## InIr5 (No. 164)
MACE-MPA-0 (machine-learned potential) results
volume: 15.1 Å³ per atom

## YSiGe (No. 191), 3/3 superlattice
HSE12s results
volume: 20.4 Å³ per atom

## IrIn4 (No. 69)
DFT (PBEsol) results
volume: 23.7 Å³ per atom

## Li2Au2SeS (No. 38), 1/1 superlattice
PET-OMAD-S (machine-learned potential) results
volume: 23.1 Å³ per atom

## Y2SnGe (No. 38), 1/1 superlattice
HSE06 hybrid DFT results
volume: 25.0 Å³ per atom

## RuCoCuAl (No. 99)
PET-OMat-S (machine-learned potential) results
volume: 12.4 Å³ per atom

## Au2InSn (P-6m2), 1 + 1 superlattice
DFT (PBEsol) results
volume: 22.0 Å³ per atom

## TaCr2 (Fd-3m)
MS-PBEl results
volume: 13.5 Å³ per atom
observed: TaCr2 (P63/mmc): volume 14.11 Å³/atom (diffraction)